Computed values

- WSi (Pm-3m): PW91 calculated band gap E_g 0.00 eV
- AlB2-type titanium diboride (P6/mmm, #191), -4.5% biaxial strain in the (0001) plane: DFT-PBEsol phonon-induced electrical resistivity parallel to the basal plane at 300 K 4.095 uOhm cm, electron mean free path at 300 K 53.49 nm; vs measured: unstrained TiB2 (C32 hexagonal, P6/mmm): resistivity = 9 μΩ cm
- AlB2-type tantalum diboride (P6/mmm, #191): DFT-PBE (remark: doubtful) average DOS within approximately ±0.4 eV of the Fermi level 0.320 states/eV per atom
- CaZn2Sb2 (P-3m1), -1.5% biaxial strain in the (0001) plane: optB86b-vdW calculated band gap E_g 0.00 eV; vs measured: unstrained CaZn2Sb2 (P-3m1): band gap = 0.26 eV (polycrystal, thermal gap from the Seebeck maximum)